Calculated properties

At the PBE level, P substituting for Se (site 4 of 4) in MnZn5Se6 (Pmm2) (1 in 12) shows a net spin moment of the cell of 9 μB and a largest spin moment on one atom of 3.907 μB.

According to r2SCAN+rVV10, a neutral Se vacancy (site 2 of 7) in Mg5ZnCdSe7 (Imm2) (28-atom cell, from the pure elements) (remark: doubtful: it includes the strain energy of another functional's geometry) has a formation energy of 3.21 eV.

At the r2SCAN+D3(BJ) level, ordered PtSe$_{1.25}$Te$_{0.75}$ (#156) shows a lattice constant a of 3.858 Å and a lattice constant c of 20.66 Å.

According to RPBE, the (10$\bar{1}$1) facet of aluminium diboride (AlB$_2$) (#191) (t$_{film}$ = 12.2 Å) has a work function of 4.36 eV.

At the r2SCAN level, the Pb$_{\mathrm{Al}}$ defect (next to 4 As) in ordered AlP$_{0.25}$As$_{0.75}$ (#25) (with 25% lead) shows a theoretical gap between filled and empty levels of 0.000 eV.

According to LDA, the (11-20) surface of WC-type MoN (P-6m2) (7.1 Å film) has a density of states within about 0.2 eV of the Fermi level of 0.710 states/eV per atom.

According to WC, Al8P6SbAs (R3m) (remark: doubtful: it includes the strain energy of another functional's geometry) has an energy of mixing from Al4P3As and Al4P3Sb in the R3m structure of 2.432 meV/atom.

At the PBEsol level, double perovskite Ba$_2$LuNbO$_6$ shows a theoretical widest gap near the Fermi level of 2.884 eV and a theoretical gap between filled and empty levels of 2.884 eV.

At the r2SCAN+D3(BJ) level, a freestanding sheet of SiSSe (#156) (2-layer stack) (remark: doubtful) shows an ionization energy of 6.17 eV.

At the PET-OMAD-S (machine-learned potential) level, MoW2O9 (Cmmm) shows a bulk modulus of 173 GPa.

According to r2SCAN+rVV10, the Sb$_{\mathrm{Nb}}$ defect in NbWS$_4$ (#187) (1-in-4 replacement) has a substitution energy of 5.11 eV.

At the HSE06+D3(BJ) level, rock-salt strontium monotelluride shows a theoretical band gap of 2.53 eV. In the lab, it shows a smallest direct gap of 3.6 eV (optical spectroscopy).

According to PBE, the (001) surface of Ta2NbGe4Si2 (C222) (13.4 Å film) has a density of states within about 0.2 eV of the Fermi level of 0.697 states/eV per atom.

According to r2SCAN, a (10$\bar{1}$0)-oriented 2H-carborundum surface (#186) (8.0 Å layer with hydrogen surface passivation) has an ionization energy of 5.16 eV.

According to r2SCAN+rVV10, Br substituting for O (site 1 of 4) in Y2TaNbO8 (C2) (1 in 16) (remark: doubtful: it includes the strain energy of another functional's geometry) has a substitution energy of 5.66 eV.

According to PBE, a (010)-oriented MgMnS$_2$ surface (#8) (t$_{film}$ = 5.5 Å) (remark: not the ground state) has a net magnetic moment of 1.25 μB/atom.

At the HSEsol level, chalcopyrite BeSnAs$_2$ (#122) shows a theoretical widest gap near the Fermi level of 1.310 eV and a theoretical gap between filled and empty levels of 1.310 eV.

At the WC level, Ga substituting for Al in Ti2RuAl (P4/mmm) (25% Ga) (remark: doubtful: the average over energy may be far from the value at the Fermi level itself, and can even change the other way) shows a density of states within about 0.4 eV of the Fermi level of 0.819 states/eV per atom.

According to LDA, a neutral Ag vacancy in cuprite-type Ag2O (Pn-3m) (48-atom cell) has a mean outward shift of the defect site's first shell of neighbours of -0.311 Å and a largest shift of a host atom of 0.311 Å.

At the r2SCAN level, a (010)-oriented Pd$_2$Au$_3$Ag surface (#12) (t$_{film}$ = 12.8 Å) shows a surface energy of 1.39 J/m2.

At the r2SCAN+D3(BJ) level, the (001) surface of rock-salt RbCl (Fm-3m) (9.8 Å film) shows an ionization energy of 6.34 eV.

At the PBEsol level, a (100)-oriented stannite copper cadmium germanium selenide surface (#121) (t$_{film}$ = 8.6 Å) shows a surface energy of 0.71 J/m2.

According to PBE, a (11$\bar{2}$0)-oriented ordered In$_{0.2}$Ga$_{0.2}$Al$_{0.6}$As surface (#160) (t$_{film}$ = 6.2 Å) has a mean distance to the nearest neighbour of 2.487 Å, a distance between the film's outermost nuclei of 4.933 Å and a shortest distance between two atoms of 2.447 Å.

According to r2SCAN, a (100)-oriented Cs$_3$Rb$_3$Cl$_3$IBr$_2$ surface (#35) (t$_{film}$ = 8.7 Å) has an ionization energy of 5.27 eV.

At the MS2 level, BaPbTiSnO6 (F-43m) shows a highest zone-centre vibration of the computed cell of 794.8 cm⁻¹.

According to HSE06@PBE, ordered Al$_{0.375}$In$_{0.25}$Ga$_{0.375}$N (#81) has a theoretical band gap of 2.76 eV.

According to PBE, a neutral Sn-on-Ti antisite (next to 6 N) in Ti2SnCN2 (P3m1) (24-atom cell, from the pure elements) (remark: doubtful: it includes the strain energy of another functional's geometry) has a formation energy of 6.36 eV.

At the PBE+D3(BJ) level, BiSbTe$_3$ (#10) shows a mean spacing of the layers of 10.06 Å.

At the HSEsol level, a (010)-oriented ordered Sn$_{0.2}$Ge$_{0.8}$Te surface (#8) (t$_{film}$ = 8.4 Å) shows an electron affinity of 3.98 eV.

According to PBE+D3(BJ), a freestanding sheet of TaMoSe$_4$ (#12) (2-layer stack) has a work function of 5.43 eV.

According to r2SCAN+rVV10, a sheet of MnFeP2S6 (C2) (1 layer) has a work function of 5.39 eV.

At the MACE-MPA-0+D3(BJ) (machine-learned potential) level, Hf$_3$S$_4$Se$_2$ (#8) shows a shear modulus (Hill average) of 25.51 GPa, a Young's modulus (Hill average) of 62.77 GPa and a Poisson's ratio (Hill average) of 0.230.